We ran r²SCAN+D3(BJ) on C6H22N2O6P2 (space group P21/c, no. 14) and found that its enthalpy of formation is -0.69 eV per atom. We ran DFT (r2SCAN) on ordered Y2Hf1.5Zr1.5O9 (space group Cm, no. 8) (at 5 GPa) and found that its longest center-to-vertex distance in the O coordination polyhedron is 2.371 Å and its dilatation ΔV/V is -2.684 %. When Cu6 Ni1 Zn1 (space group P4/mmm, no. 123) (biaxial ε∥ = -0.75%, (001) plane) is calculated with DFT (r2SCAN), the volume per atom is 11.5 A^3/atom. When As4 Ga4 In3 N3 (space group R3m, no. 160) is calculated with DFT (PBEsol), the enthalpy of formation is 0.02 eV per atom. We ran EAM (force field) on Ta7Mo (space group P4/mmm) (+2% biaxial strain in the (001) plane, other dimensions held) and found that its total energy per atom referenced to zero strain is 18.30 meV per atom and its mean in-plane stress (negative in compression) is 8.004 GPa. When Ag1 Cu1 Ni1 Sn2 (space group P3m1, no. 156) is calculated with DFT (PBEsol), the volume per atom is 17.3 A^3/atom. We ran r²SCAN+D3(BJ)-ATM on epsilon-Ag3Sn (+1.5% shear deformation between [010] and [001]) and found that its density of states N(E) averaged over approximately EF ± 0.2 eV is 0.267 states/eV per atom, its total energy per atom referenced to zero strain is 0.361 meV per atom and its shear stress component is 0.421 GPa. We ran DFT (r2SCAN) on Al4 Co5 Si1 (space group P4/mmm, no. 123) (remark: without LO-TO splitting) and found that its highest phonon wavenumber at q = 0 (without LO–TO splitting) is 420 cm-1. When FeRh2S4 (space group P-1) (on the lattice of FeRh2Se4) is calculated with DFT (PBEsol), the density of states N(E) averaged over approximately EF ± 0.4 eV is 0.579 states/eV per atom and the largest local magnetic moment (spin contribution) is 2.953 μB. We ran PET-MAD-S 1.6+D3(BJ) (machine-learned potential) on ordered Cd0.8Zn0.2S (space group I-4m2, no. 119) and found that its C44 is 25.49 GPa, its Poisson's ratio (Hill) is 0.375, its vL (polycrystal) is 4.319 km/s, its polycrystalline transverse sound velocity is 1.931 km/s and its elastic Debye temperature θD is 225.7 K. We ran DFT (r2SCAN) on indium mononitride (InN) (space group P42/mnm, no. 136) (biaxial ε∥ = -0.5%, (001) plane) and found that its volume per atom is 16.3 A^3/atom. When unstrained InN (P63mc) is measured, the volume is 15.39 Å³/atom (diffraction). When ordered In0.25Ga0.75P0.25Sb0.75 (space group Amm2, no. 38) (biaxial ε∥ = -3%, (100) plane) is calculated with PBE0, the calculated band gap is 1.17 eV.